DFT results

Calculations on NaLiSe2 [P63/mmc] with PET-OMat-S (machine-learned potential) yield an average volume per atom of 22.6 Å³/atom. With DFT (PBE), we obtain for HgZnSSe [P3m1] a ΔHf of -0.46 eV atom⁻¹. Calculations on SnHfSi2O8 [Pmmm] with r2SCAN+rVV10 (remark: doubtful: it includes the strain energy of another functional's geometry) yield a ΔHf of -2.82 eV atom⁻¹. With DFT (PBEsol), we obtain for InB2AlP4 [Amm2] (remark: without LO-TO splitting) a highest-frequency Γ mode without LO–TO splitting of 657 cm-1. With DFT (PBE), we obtain for Li2Pt7Pd7 [Cm] ((010)-plane biaxial strain: -0.8%) an a-axis length of 9.519 angstrom, a unit cell dimension b of 5.564 angstrom, a length of lattice vector c of 9.512 angstrom, a theoretical density of 14.83 g/cc, an average nearest-neighbor distance ⟨dNN⟩ of 2.741 angstrom and a shortest Li nearest-neighbour distance of 2.736 angstrom. With DFT (PBE), we obtain for wurtzite ZnS [P63mc] (-2% biaxial strain in the (0001) plane) a strain component in the direction normal to (0001) of 1.175 %. With HSE06@PBE, we obtain for Sn3GeO8 [P2] (-1% uniaxial strain parallel to [010]) a calculated E_gap of 3.05 eV. Calculations on Zn3SeTe2 [I-4m2] (+2.4% uniaxial strain parallel to [001]) with mBJ yield a harmonic average of the effective mass of holes over crystal directions of 0.329 m_e. Calculations on RuCo2NiSi8 [Pmmm] with DFT (PBEsol) yield an average volume per atom of 13.1 Å³/atom. As measured, unstrained ScN (Fm-3m) has a volume of 10.94 Å³/atom (diffraction). With SCAN, we obtain for rock salt scandium mononitride [Fm-3m] ((001)-plane biaxial strain: -2.25%) an average volume per atom of 11.0 Å³/atom. Calculations on Ti3CoAl2C [Fd-3m] with DFT (PBE) yield a net spin moment of 0.00 μB per atom. Calculations on BaPbSn2O6 [Amm2] with DFT (PBEsol) yield an average volume per atom of 14.0 Å³/atom. Calculations on orthorhombic sodium fluoroborate (+3.6% shear deformation between [010] and [001]) with DFT (r2SCAN) (remark: without LO-TO splitting) yield a highest-frequency Γ mode without LO–TO splitting of 1106 cm-1. With DFT-LDA, we obtain for HfSiO4 (hafnium orthosilicate) [P63mc] an electron effective mass of 0.65 m_e. With DFT (PBE), we obtain for In2AlGaMg2O8 [Pm] (+3% uniaxial strain parallel to [001]) an average volume per atom of 11.9 Å³/atom. With DFT (PBEsol), we obtain for MgZn7S6Se2 [P3m1] a harmonic average of the effective mass of holes over crystal directions of 0.394 m_e.